## LaInSeS (space group Pm)
DFT-r2SCAN results
remark: without LO-TO splitting
highest Γ-point phonon frequency: 204 cm⁻¹

## Tl3SCl (space group C2/m)
r2SCAN+rVV10 results
lattice parameter a: 12.26 Å
cell length b: 4.058 Å
c: 12.13 Å
density: 7.577 g/cm3
mean nearest-neighbor separation: 2.959 Å
lattice angle β of the conventional cell: 98.42 degrees

## VNbC2 (space group P-6m2)
DFT-PBEsol results
atomic volume: 11.7 Å3/atom

## Mn3Pb (space group P6_3/mmc)
DFT (LDA) results
net magnetization: 1.32 Bohr magnetons per atom

## BeSiP2 (space group Pna21)
DFT-r2SCAN results
atomic volume: 16.7 Å3/atom

## greenockite (CdS), uniaxial [0001] strain of +3%, laterally clamped
DD-r2SCANH results
calculated band gap: 2.40 eV
experimental value: unstrained CdS (greenockite, P63mc): band gap 2.4 eV

## Ir2Co5NiGe4 (space group Fmm2)
DFT-r2SCAN results
average DOS within approximately ±0.4 eV of the Fermi level: 0.564 states/eV per atom
spin polarization near the Fermi level: -53.50 %
largest single-site spin moment (m_max): 1.628 μ_B

## YPd2B2C (space group I4/mmm)
PET-OMat-S (machine-learned potential) results
atomic volume: 12.8 Å3/atom

## YBrCl2 (space group P1)
BEEF-vdW results
heat of formation: -2.36 eV/atom

## LiH (space group R3m), ε_biax = -3% in the (0001) plane
DFT-PBEsol results
lowest optical phonon frequency at Γ (imaginary shown as negative): 236.7 cm⁻¹
⟨ε_∞⟩: 4.456
static refractive index n(0) averaged over directions: 2.111
Δn (n_e − n_o): 0.043
experimental value: unstrained LiH (Fm-3m): electronic permittivity 3.6 (table mostly at 300 K), refractive index 1.9 (prism indices at 436-589 nm extrapolated to infinite wavelength)

## In2Ga3P4Sb (space group R3m)
DFT (LDA) results
remark: doubtful: it includes the strain energy of another functional's geometry
heat of formation: -0.22 eV/atom

## ZrNiCu4 (space group F-43m), on the lattice of ZrAuCu4
DFT-PBEsol results
room-temperature resistivity: 32.0 μΩ·cm

## In2B3As2Sb3 (space group Imm2)
AM05 results
heat of formation: 0.35 eV/atom

## In2Ge2ScGaTe6 (space group C2)
DFT-PBEsol results
atomic volume: 27.4 Å3/atom

## IrPtCu6 (space group P4/mmm)
MS-B86bl results
average DOS within approximately ±0.2 eV of the Fermi level: 0.666 states/eV per atom

## Sr2SeF2 (space group I4/mmm)
ωB97X results
calculated smallest direct gap: 8.629 eV